Calculated properties

Experimentally, SiO2 (P42/mnm) has an optical gap of 8.75 eV (single crystal, 290 K, optical absorption threshold). HSEsol gives stishovite (SiO2) [P42/mnm] a theoretical energy gap of 7.46 eV.
WC predicts that fluorite-type CoSi$_{2}$ [#225] (at 4 gigapascals) (remark: doubtful: it includes the strain energy of another functional's geometry) has an enthalpy relative to the P$\bar{3}$m1 phase of -291.2 meV atom⁻¹.